Q: What does DFT-PBEsol give for the (100) surface of NbVN2 in Imm2 (5.7 Å film)?
A: The computed band gap is 0.00 eV.

Q: What does hybrid DFT (HSE06) give for the Pb3SnSe4(010) surface in C2/m, #12 (t_film = 10.7 Å)?
A: The computed band gap is 0.24 eV.

Q: What does r2SCAN+SOC give for SrLaCuSe3 in P21/m?
A: The computed band gap is 0.94 eV.

Task: estimate the hybrid DFT (HSE06) result for the monoclinic fergusonite LuNbO4(110) surface (t_film = 14.0 Å).
Answer: computed band gap 5.15 eV

Q: What does HISS give for a freestanding sheet of Bi2PoSe2 in R3m, #160 (2-layer)?
A: The computed band gap is 0.57 eV.

Task: estimate the hybrid DFT (HSE06) result for a (10-11) film of Na2Li2PbSb2 (about 8 Å thick (on the ordered crystal's own axes), with In for the outermost Li).
Answer: computed band gap 0.85 eV

Task: estimate the DFT (r2SCAN) result for Ir12NiRu3 in Immm, #71.
Answer: computed band gap 0.00 eV

Q: What does hybrid DFT (HSE06) give for MgCdZnTe3 in Cm, #8?
A: The computed band gap is 2.21 eV.

Q: What does PBEsol+DMFT give for the Hf2Ta2NbC5(001) surface in I4/mmm, #139 (t_film = 11.2 Å)?
A: The computed band gap is 0.00 eV.

Q: What does DFT (r2SCAN) give for the (111) surface of Pd2Si in Fm-3m (13.1 Å film)?
A: The computed band gap is 0.00 eV.
When bulk Pd2Si (P-62m) is measured, the band gap is 0 eV (a metal, no gap).

Q: What does vdW-DF2 give for the BaSrZn2SiSn(11-20) surface in P3m1, #156 (t_film = 4.4 Å)?
A: The computed band gap is 0.54 eV.

Task: estimate the HISS result for SrCaAg4Al4 in Imma, #74.
Answer: computed band gap 0.00 eV

Q: What does r2SCAN+SOC give for Ba2GeNAs in P21/m, #11?
A: The computed band gap is 0.21 eV.

Task: estimate the HISS+SOC result for the RuSeTe(010) surface in P21/c, #14 (t_film = 12.3 Å).
Answer: computed band gap 1.09 eV

Task: estimate the DFT-PBEsol result for the (0001) surface of Ni3Sn in P63/mmc (6.3 Å film).
Answer: computed band gap 0.00 eV
As measured, bulk Ni3Sn (P63/mmc) has a band gap of 0 eV (metallic, no gap).

Task: estimate the GW (G0W0@r2SCAN) result for the B4CO4(110) surface in I-4, #82 (t_film = 12.1 Å).
Answer: computed band gap 7.12 eV

Task: estimate the HISS result for the NbMo2(110) surface in I4/mmm, #139 (t_film = 9.0 Å).
Answer: computed band gap 0.00 eV

Task: estimate the hybrid DFT (HSE06) result for a (110) thin film of HfZrAg2 (approximately 7 Å thick, with Nb on the outermost Zr sites).
Answer: computed band gap 0.00 eV

Q: What does DFT (LDA) give for AlGa3Te10 in Cm?
A: The computed band gap is 0.76 eV.

Q: What does HISS give for the LiBa2RuO6(110) surface in Fm-3m, #225 (t_film = 5.6 Å)?
A: The computed band gap is 1.72 eV.

Task: estimate the DFT (r2SCAN) result for the (101) surface of YbPb in P4/mmm (8.3 Å film).
Answer: computed band gap 0.00 eV

Q: What does HISS give for the K2PbSSe(010) surface in P21/m, #11 (t_film = 6.5 Å)?
A: The computed band gap is 3.00 eV.

Q: What does hybrid DFT (HSE06) give for the KClF2(11-20) surface in R-3m, #166 (t_film = 8.6 Å)?
A: The computed band gap is 5.28 eV.

Task: estimate the hybrid DFT (HSE06) result for MgBeHg4S6 in Cm, #8.
Answer: computed band gap 1.69 eV